Computed values

rhombohedral germanium monotelluride; DFT (LDA); computed bandgap energy: 0.37 eV [observed: band gap 0.6 eV (distorted rock salt)]